With PBEsol, we obtain for InAgMg2Ba (I4mm) a K0 of 39 GPa.
With r²SCAN+D3(BJ), we obtain for PoGa2S4 (I4/m) an electron effective mass of 0.39 m₀.
Calculations on W2MgSi2 (P4/mbm) with BLYP yield a formation energy of 0.08 eV atom⁻¹.
Calculations on ordered In0.5Ga0.5Se (Pmn21) with PBEsol yield a K0 of 34 GPa.
With r²SCAN+rVV10, we obtain for WZrSe2Te2 (P-6m2) a formation energy of -0.59 eV atom⁻¹.
With r2SCAN, we obtain for Ga2Ru (Fddd) (at 9 GPa) a distance from Ru to its farthest first-shell neighbor of 2.692 Å and a volumetric strain of -4.431 %.
With PBEsol, we obtain for InAuNi2 (P4/mmm) a formation energy of -0.14 eV atom⁻¹.
With r2SCAN, we obtain for Pd8NbHf3 (Immm) a frequency of the lowest Γ-point optical mode (negative values denote imaginary frequencies) of 25.77 cm-1.
With r2SCAN, we obtain for Cd3La2Ca (P4/mmm) (on the lattice of CaLa2Zn3) a frequency of the lowest Γ-point optical mode (negative values denote imaginary frequencies) of 68.79 cm-1.
With TM, we obtain for sphalerite zinc selenide (-2% biaxial strain in the (110) plane) a V/N of 21.9 A^3/atom. Measurements on unstrained ZnSe (F-43m) find a volume of 22.55 Å³/atom (diffraction).
Calculations on Ti2GeN (P63/mmc) with TM yield a density of states N(E) averaged over approximately EF ± 0.2 eV of 0.473 states/eV per atom.
With LDA, we obtain for BaSrNI (P-3m1) an electron effective mass of 0.86 m₀.
With HSEsol, we obtain for Ga3Au2Y (P6/mmm) (on the lattice of YRh2Ga3) a density of states N(E) averaged over approximately EF ± 0.2 eV of 0.233 states/eV per atom.
With HISS, we obtain for ordered RbAgSe0.5Te0.5 (P-6m2) a V/N of 32.5 A^3/atom.
With PET-OMAD-S+D3(BJ) (machine-learned potential), we obtain for β-mercury sulfide (+3% biaxial strain in the (001) plane, other dimensions held) (remark: without LO-TO splitting) a top zone-centre optical mode of 159 cm-1. Measurements on HgS (F-43m) find a highest zone-centre phonon of 177 cm⁻¹ (film, optical spectra).
Calculations on Cs2PbCl5Br (I4mm) with r2SCAN yield a computed energy band gap of 1.37 eV.
Calculations on A15 RhNb3 (-0.5% uniaxial strain along [110]) with PBEsol yield a V/N of 16.6 A^3/atom. In the lab, unstrained RhNb3 (Pm-3n) shows a volume of 16.73 Å³/atom (diffraction).
Calculations on 8H-silicon carbide (P63mc) (-0.5% biaxial strain in the (0001) plane) with PET-OMat-S (machine-learned potential) yield a lattice thermal conductivity (κxx + κyy + κzz)/3 at 300 K of 330.9 W/m·K, a κph(300 K) perpendicular to the c axis of 372.9 W/m·K, a κph ∥ c at 300 K of 246.7 W/m·K and a mean κ_lat of the monoisotopic crystal at T = 300 K of 373.3 W/m·K. In experiments on unstrained SiC (6H, P63mc), the thermal conductivity is 490 W/(m K) (single crystal, in the basal plane, 300 K, high purity) and the thermal conductivity is 273 W/(m K) (single crystal, along c, 300 K, semi-insulating). In experiments on unstrained SiC (α, P63mc), the thermal conductivity is 500 W/(m K) (298 K).
With PBEsol, we obtain for calcium metatantalate (C2/m) a K0 of 104 GPa.
Calculations on AlZnAuSc (F-43m) with PBEsol yield a K0 of 113 GPa.
Calculations on TiGaSi (Cmcm) with r2SCAN yield a computed energy band gap of 0.00 eV.
With SevenNet-l3i5 (machine-learned potential), we obtain for CsClF6 (R-3) a K0 of 12 GPa.
Calculations on GeSi7 (P-4m2) (-1.5% uniaxial strain along [001]) with PET-OMAD-S (machine-learned potential) yield a V/N of 20.2 A^3/atom.
Calculations on N2S3O2 (C2/c) with r²SCAN+D3(BJ)-ATM yield a V/N of 17.1 A^3/atom.